Computed values

Formula, Symmetry, System, Theory, Remark, Result, observed
monoclinic K₂MoO₃Se, C2/m, -, hybrid DFT (HSE06), -, calculated minimum direct band gap 3.41 eV, -
tetragonal Li₂MgSnSe₄, I4̄2m, -, hybrid DFT (HSE06), -, calculated minimum direct band gap 2.51 eV; bandgap calculated with spin–orbit coupling (SOC) 2.38 eV, "Li2MgSnSe4 (orthorhombic diamond-like, Pmn21): band gap = 2.62 eV (powder, 300 K, UV-vis-NIR diffuse reflectance); Li2MgSnSe4 (orthorhombic): band gap = 2.62 eV"
monoclinic PbBiScSe₄, P2/m, -, hybrid DFT (HSE06), -, calculated minimum direct band gap 1.16 eV, -
zinc-blende ZnS, F4̄3m, -, DFT (r2SCAN), -, calculated minimum direct band gap 2.70 eV, "band gap = 3.7 eV (295 K, optical transmission)"
tetragonal NbBO₄, I4₁/amd, -, r²SCAN+D4, -, calculated minimum direct band gap 3.16 eV, -
CaSnP2S6, Pc, -, hybrid DFT (HSE06), -, calculated minimum direct band gap 2.69 eV; bandgap calculated with spin–orbit coupling (SOC) 2.47 eV, -
orthorhombic ErSc₃O₆, I2₁2₁2₁, -, hybrid DFT (HSE06), 4f levels left out, calculated minimum direct band gap 5.80 eV, -
orthorhombic MoTeSe, Pnnm, -, HSE06+D3, -, calculated minimum direct band gap 1.16 eV; crystallographic density Dx 8.01 g/cm^3; energy relative to the most stable decomposition products 11 meV/atom, -
cubic Li₃Cu₃Nb₂S₈, I2₁3, -, hybrid DFT (HSE06), -, calculated minimum direct band gap 2.99 eV, -
Lu2CI2, R-3m, -, hybrid DFT (HSE06), -, calculated minimum direct band gap 1.77 eV, -
NaSbSe2, R-3m, -, hybrid DFT (HSE06), -, calculated minimum direct band gap 1.38 eV, "NaSbSe2 (Fm-3m): band gap = 1.3 eV (298 K, approximate)"
cubic Rb₂PbSnBr₆, Fm3̄m, -, r²SCAN+rVV10, -, calculated minimum direct band gap 1.12 eV, -
orthorhombic Ca₂PbO₄ (calcium orthoplumbate), Pbam, -, hybrid DFT (HSE06), -, calculated minimum direct band gap 3.12 eV; bandgap calculated with spin–orbit coupling (SOC) 2.88 eV; crystallographic density Dx 6.06 g/cm^3; energy relative to the most stable decomposition products -34 meV/atom, "band gap = 2.94 eV (orthorhombic, powder)"
orthorhombic ScSBr, Cmcm, -, hybrid DFT (HSE06), -, calculated minimum direct band gap 3.28 eV, -
tetragonal Tl₂PtBr₄, I4/mmm, -, hybrid DFT (HSE06), -, calculated minimum direct band gap 2.67 eV, -
tetragonal Cd₂SeBr₂, I4̄m2, -, HSE06+D3, -, calculated minimum direct band gap 2.68 eV; crystallographic density Dx 5.06 g/cm^3; energy relative to the most stable decomposition products 48 meV/atom, -
BeSO4, I-4, -, hybrid DFT (HSE06), -, calculated minimum direct band gap 9.53 eV, -
triclinic Rb₂Hf₂SnO₇, P1̄, -, hybrid DFT (HSE06), -, calculated minimum direct band gap 4.99 eV, -
orthorhombic La₂WO₆, Ccce, -, hybrid DFT (HSE06), -, calculated minimum direct band gap 4.72 eV, -
tetragonal LiTiNS, P4/nmm, treated as non-magnetic, DFT (r2SCAN), -, calculated minimum direct band gap 0.62 eV, -
triclinic ordered LiBr₁.₅Cl₀.₅O₂, P1̄, -, hybrid DFT (HSE06), -, calculated minimum direct band gap 3.09 eV, -
rhombohedral SrGa₂ThO₆, R3, -, hybrid DFT (HSE06), -, calculated minimum direct band gap 5.50 eV, -
cubic TaOsSb, F4̄3m, -, hybrid DFT (HSE06), -, calculated minimum direct band gap 2.35 eV, -
cubic Cu₆GeWS₈, F4̄3m, -, hybrid DFT (HSE06), -, calculated minimum direct band gap 1.68 eV, -
monoclinic CaEr₄Sn₄Te₁₁, C2/m, -, hybrid DFT (HSE06), 4f levels left out, calculated minimum direct band gap 1.58 eV, -
tetragonal Pb₂PoSe, P4/mmm, -, hybrid DFT (HSE06), -, calculated minimum direct band gap 0.38 eV, -
hexagonal Ba₂InAlO₅, P6₃/mmc, -, hybrid DFT (HSE06), -, calculated minimum direct band gap 3.43 eV, -
wurtzite GaAs, P63mc, -, HSE06+D3, -, calculated minimum direct band gap 1.53 eV; crystallographic density Dx 5.45 g/cm^3; energy relative to the most stable decomposition products 13 meV/atom, "GaAs (cubic, F-43m): density = 5.3 g/cm³ (single crystal); GaAs (zincblende, F-43m): band gap = 1.42 eV (300 K, spectroscopic ellipsometry)"
monoclinic Ca₃Rh₂O₆, C2/m, -, hybrid DFT (HSE06), -, calculated minimum direct band gap 3.46 eV, -
orthorhombic LiBeBi, Pnma, -, hybrid DFT (HSE06), -, calculated minimum direct band gap 1.00 eV, -
zinc-blende gallium antimonide, F4̄3m, -, hybrid DFT (HSE06), -, calculated minimum direct band gap 0.87 eV, "band gap = 0.81 eV (zinc blende, 0 K, low-temperature photoluminescence)"
CsRb3NaH5, P4/nmm, -, hybrid DFT (HSE06), -, calculated minimum direct band gap 3.92 eV, -